HSE06@PBE gives neutral antisite silicon on the tin sublattice (Si_Sn) in SnSiO4 (space group No. 65) (24-atom cell) a calculated maximum bandgap in the neighbourhood of the Fermi energy of 3.576 eV and a calculated energy gap between occupied and unoccupied states of 3.576 eV.

PBE gives mercury substituting for gallium (Hg_Ga) in InGaP2 (space group No. 31) (1 in 8) a calculated maximum bandgap in the neighbourhood of the Fermi energy of 0.879 eV and a calculated energy gap between occupied and unoccupied states of 0.000 eV. Measurements on undoped Ga0.5In0.5P (alloy, F-43m) find a band gap of 1.9 eV (298 K, direct, random alloy (disordered Ga/In)).

HSE06@PBE predicts that neutral antisite molybdenum on the tungsten sublattice (Mo_W) (site 3 of 3) in W3MoO12 (space group No. 75) (32-atom cell) has a calculated maximum bandgap in the neighbourhood of the Fermi energy of 2.357 eV and a calculated energy gap between occupied and unoccupied states of 2.357 eV.

HSE06@PBE gives neutral antisite tin on the hafnium sublattice (Sn_Hf) in HfSnO4 (space group No. 65) (under -0.75% of biaxial strain in the (001) plane ({001} on the underlying tetragonal axes), 24-atom cell) a calculated maximum bandgap in the neighbourhood of the Fermi energy of 4.083 eV and a calculated energy gap between occupied and unoccupied states of 4.083 eV.

PBE predicts that Lu4AlNbO10 (space group No. 9) has a calculated maximum bandgap in the neighbourhood of the Fermi energy of 3.540 eV and a calculated energy gap between occupied and unoccupied states of 3.540 eV.

rVV10 gives sulfur substituting for chlorine (S_Cl) (site 1 of 2) in alpha-molybdenum(III) chloride (space group No. 12) (1 in 24) a calculated maximum bandgap in the neighbourhood of the Fermi energy of 0.460 eV and a calculated energy gap between occupied and unoccupied states of 0.460 eV.

r²SCAN predicts that ilmenite-type magnesium titanium trioxide has a calculated maximum bandgap in the neighbourhood of the Fermi energy of 4.072 eV and a calculated energy gap between occupied and unoccupied states of 4.072 eV. In the lab, MgTiO3 (R-3) shows a band gap of 3.7 eV (geikielite).

PBE+D3(BJ) gives Br substituting for Cl (site 1 of 3) in NbCl4 (space group C2/m) (1 in 24) a calculated maximum bandgap in the neighbourhood of the Fermi energy of 0.961 eV and a calculated energy gap between occupied and unoccupied states of 0.961 eV.

HSE06@PBE predicts that CaZrNb2O8 (space group No. 5) has a calculated maximum bandgap in the neighbourhood of the Fermi energy of 5.148 eV and a calculated energy gap between occupied and unoccupied states of 5.148 eV.

HSE06@PBE gives neutral antisite silicon on the germanium sublattice (Si_Ge) in GeSi2N4 (space group No. 9) (28-atom cell) a calculated maximum bandgap in the neighbourhood of the Fermi energy of 4.745 eV and a calculated energy gap between occupied and unoccupied states of 4.745 eV.

PBE predicts that a neutral hydrogen interstitial (H_i) in Li6ZnO4 (space group No. 137) (44-atom cell) has a calculated maximum bandgap in the neighbourhood of the Fermi energy of 2.812 eV and a calculated energy gap between occupied and unoccupied states of 0.179 eV.

PBE+D3 predicts that δ-gallium monoselenide (space group No. 186) has a calculated maximum bandgap in the neighbourhood of the Fermi energy of 0.760 eV and a calculated energy gap between occupied and unoccupied states of 0.760 eV. As measured, GaSe (P63mc) has a band gap of 3.5 eV (film, 1 layer, 77 K, scanning tunnelling spectroscopy).

PBE0 predicts that a neutral Mg vacancy in Cs2Mg2Br3I3 (space group P-6m2) (30-atom cell) has a calculated maximum bandgap in the neighbourhood of the Fermi energy of 4.081 eV, a calculated energy gap between occupied and unoccupied states of 1.266 eV, a net μ_spin per cell of 2 μ_B and a max. atomic spin moment ms of 0.314 μ_B.

r2SCAN+D3(BJ) gives an isolated sheet of Sb4Se3Te3 a calculated maximum bandgap in the neighbourhood of the Fermi energy of 0.800 eV and a calculated energy gap between occupied and unoccupied states of 0.800 eV.

HSE06@PBE predicts that wurtzite AlN (space group P63mc) (under -0.5% of biaxial strain in the (0001) plane) has a calculated maximum bandgap in the neighbourhood of the Fermi energy of 5.651 eV and a calculated energy gap between occupied and unoccupied states of 5.651 eV. When unstrained AlN (wurtzite, P63mc) is measured, the band gap is 5.9 eV (300 K).

HSE06@PBE gives a neutral Al-on-Cl antisite in a sheet of AlCl3 (32 atoms per supercell) (remark: doubtful) a calculated maximum bandgap in the neighbourhood of the Fermi energy of 2.576 eV.